r²SCAN gives Sn2NiCu2Ag3 (Pmm2, No. 25) (under biaxial strain of -2.25% in the (001) plane) a volume of 16.1 A^3/atom.
PBEsol gives Zr2CSn MAX phase (P63/mmc) (-1.5% biaxial strain in the (0001) plane) a volume of 17.3 A^3/atom.
MACE-MPA-0 (machine-learned potential) gives Cu3NbLi4O8 (C2/m, No. 12) a volume of 10.0 A^3/atom.
PBEsol predicts that Pb2SiSe4 (P21/c, No. 14) has a volume of 27.9 A^3/atom. Measurements on Pb2SiSe4 (P21/c) find a volume of 27.97 Å³/atom (diffraction).
PBEsol predicts that MnCoFe2B4 (Pm, No. 6) has a volume of 7.8 A^3/atom.
PET-OMat-S (machine-learned potential) gives Cu3PSb (P-6m2, No. 187) (at 10 GPa) a volume of 17.1 A^3/atom.
PET-OMAD-S (machine-learned potential) predicts that Ag9InSbBi (P3m1, No. 156) has a volume of 18.7 A^3/atom.
Stillinger-Weber (force field) predicts that Cd6S5Se (P3m1, No. 156) (under biaxial strain of +0.8% in the (10-10) plane) has a volume of 25.6 A^3/atom.
MACE-MPA-0 (machine-learned potential) gives Li4Zn2SiGeO8 (Pm) a volume of 11.0 A^3/atom.
revPBE gives D022 GaMn3 (I4/mmm, No. 139) a volume of 13.3 A^3/atom.
GFN1-xTB (tight binding) predicts that B3NAs2 (P3m1) has a volume of 10.9 A^3/atom.
MACE-MPA-0 (machine-learned potential) gives TaWMo2Ge4Si4 (Imm2) (at 10 GPa) a volume of 14.0 A^3/atom.
PBEsol+D3(BJ) gives MgZnO2 (R3m) a volume of 11.6 A^3/atom.
revTPSS predicts that SnSiO4 (Cmmm, No. 65) (under biaxial strain of +2.4% in the (010) plane) has a volume of 10.5 A^3/atom.
GFN1-xTB (tight binding) predicts that Al6P5As (P-4m2, No. 115) has a volume of 21.5 A^3/atom.
r²SCAN+rVV10 gives Ni2Sb2S3Se3 (R3) a volume of 21.6 A^3/atom.
PET-OMat-S (machine-learned potential) predicts that Ni2Co4FeMn (P3m1, No. 156) has a volume of 10.9 A^3/atom.
PBEsol gives CoFeLa2O6 (P-1, No. 2) a volume of 11.2 A^3/atom.
PET-OMat-S (machine-learned potential) predicts that cubic tin telluride (under biaxial strain of +1% in the (001) plane) has a volume of 33.5 A^3/atom. Experiment gives unstrained SnTe (Fm-3m) a volume of 31.55 Å³/atom (diffraction).
r²SCAN gives SnIn4Ag5 (Cm, No. 8) a volume of 21.6 A^3/atom.
vdW-DF-cx predicts that Zr2Mo3C3Sn2 (P3m1, No. 156) has a volume of 18.0 A^3/atom.
PBE+U predicts that MnCrMg2F10 (P21/c, No. 14) has a volume of 12.8 A^3/atom.
PBE gives GaIn2NAs2 (P3m1, No. 156) a volume of 22.8 A^3/atom.
PBE gives Bi3AlGa2 (P-3m1, No. 164) a volume of 26.8 A^3/atom.
PBEsol predicts that TiZnCu2Se4 (I-42m, No. 121) (at 4 GPa) has a volume of 20.5 A^3/atom.
RPBE predicts that silica (SiO2) (I41/amd, No. 141) (-2.4% [100] uniaxial strain) has a volume of 8.9 A^3/atom. In the lab, unstrained SiO2 (P3121) shows a volume of 12.58 Å³/atom (diffraction).
PBE gives Pb2ZrRuO6 (Pmm2) a volume of 13.9 A^3/atom.
PBEsol gives orthorhombic CsPbBr3 (Pnma) (-1% uniaxial strain along [100]) a volume of 36.6 A^3/atom. Experimentally, unstrained CsPbBr3 (Pnma) has a volume of 39.66 Å³/atom (293 K, diffraction).
LDA gives SnSiNSb (P3m1, No. 156) (at 2 GPa) a volume of 22.6 A^3/atom.
PET-OMat-S (machine-learned potential) gives GeSi5N8 (Pm, No. 6) a volume of 10.9 A^3/atom.
MACE-MPA-0 (machine-learned potential) gives zinc-blende gallium arsenide (under biaxial strain of +1.5% in the (110) plane) a volume of 24.1 A^3/atom. In experiments on unstrained GaAs (F-43m), the volume is 22.59 Å³/atom (diffraction).
PBE+D3(BJ) gives chromium trioxide (CrO3) (Ama2, No. 40) (+0.75% [001] uniaxial strain) a volume of 14.6 A^3/atom. Measurements on unstrained CrO3 (Ama2) find a volume of 14.71 Å³/atom (diffraction).